Computed values

HISS predicts that VCr7 (space group I4/mmm) (at 4 GPa) has a calculated band gap of 0.00 eV.

TM gives HfMn3Ga8 (space group P3m1) (at 6 GPa) a calculated band gap of 0.00 eV.

hybrid DFT (HSE06) gives Ge6SSe3Te2 (space group P3m1) (+3% biaxial strain in the (0001) plane) a calculated band gap of 0.88 eV.

evGW0@r²SCAN predicts that C4HfSi3 (space group P-43m, no. 215) (Imm2 order with 50% unlike pairs) has a calculated band gap of 2.05 eV.

HSEsol gives CSe2 (space group Pa-3) (at 1.5 GPa) a calculated band gap of 2.80 eV.

hybrid DFT (HSE06) gives MoNbS6Ti (space group P3m1, no. 156) a calculated band gap of 0.00 eV.

DD-r²SCANH predicts that beta-CCuNS (space group P6_3mc, no. 186) has a calculated band gap of 4.11 eV. As measured, it has a band gap of 3.6 eV.

DFT (LDA) predicts that Cu2NiO2 (space group C2/c, no. 15) (spins up-up-down-down) has a calculated band gap of 0.00 eV.

TASK predicts that ZnAl3AsSe4 (space group P1) has a calculated band gap of 3.71 eV.

HSE06@PBE gives Ba2LuO6Ta (space group P4/mmm, no. 123) a calculated band gap of 2.82 eV.

HISS gives Ag2CuSn2 (space group I4/mmm, no. 139) a calculated band gap of 0.00 eV.

hybrid DFT (HSE06) gives BaS4Ti (space group C2/c, no. 15) (+1% biaxial strain in the (100) plane) a calculated band gap of 2.25 eV.

PBEsol0 gives GaInMgO4 (space group R3m, no. 160) (+1.6% biaxial strain in the (0001) plane) a calculated band gap of 4.18 eV.

r²SCAN+SOC gives PbTa8 (space group I4/mmm, no. 139) a calculated band gap of 0.00 eV.

HSE06+D3(BJ) predicts that Ga5InSe3Te3 (space group Cm, no. 8) (+1% biaxial strain in the (001) plane) has a calculated band gap of 1.69 eV.

DFT (PBEsol) predicts that OSY (space group P1, no. 1) has a calculated band gap of 1.83 eV.

HSE06+D3 gives Cl3Ge (space group R-3, no. 148) (at 2 GPa) a calculated band gap of 4.95 eV.

r²SCAN+rVV10 gives a free-standing 2D crystal of S2Se2SnZr (-1% biaxial strain in its plane) (remark: doubtful: the gap is so narrow that the bands may be crossed or inverted) a calculated band gap of 0.11 eV.

HSE06+D3(BJ) predicts that Mo3S4Se4Ti (space group P3m1, no. 156) has a calculated band gap of 0.33 eV.

DFT (LDA) predicts that anti-ReO3 Cu3N (remark: doubtful: the gap is so narrow that the bands may be crossed or inverted) has a calculated band gap of 0.12 eV. Experimentally, it has a band gap of 1.75 eV.

hybrid DFT (HSE06) gives LuNbO4 (space group P2/c, no. 13) (on the lattice of BiNbO4) a calculated band gap of 5.01 eV.

AM05 predicts that CoIr2Ge4 (space group C2/m) has a calculated band gap of 0.00 eV.

DFT (r2SCAN) gives TeTi7 (space group Fm-3m, no. 225) (at 9 GPa) a calculated band gap of 0.00 eV.

hybrid DFT (HSE06) predicts that Ca3MgW4O16 (space group C2) has a calculated band gap of 4.90 eV.

revM06 predicts that LiScSeTe (space group R3m) has a calculated band gap of 3.20 eV.

DFT (PBEsol) predicts that Ag4Au3In2 (space group C2/m, no. 12) has a calculated band gap of 0.00 eV.

DFT (r2SCAN) predicts that Zr2CoNi (space group Amm2) has a calculated band gap of 0.00 eV.

hybrid DFT (HSE06) predicts that Ca2NiO4 (space group I4/mmm) (spins alternating (110) planes) has a calculated band gap of 0.00 eV.

GFN1-xTB (tight binding) gives Se8TaW3 (space group P-6m2, no. 187) (+0.8% biaxial strain in the (0001) plane) a calculated band gap of 0.00 eV.

HSE12s predicts that Ge4SeTe3 (space group Pm, no. 6) has a calculated band gap of 0.45 eV.

r²SCAN+SOC gives PtRh2Sc3 (space group P4/mmm, no. 123) a calculated band gap of 0.00 eV.

hybrid DFT (HSE06) predicts that BaBiSeS (space group R3m) has a calculated band gap of 0.00 eV.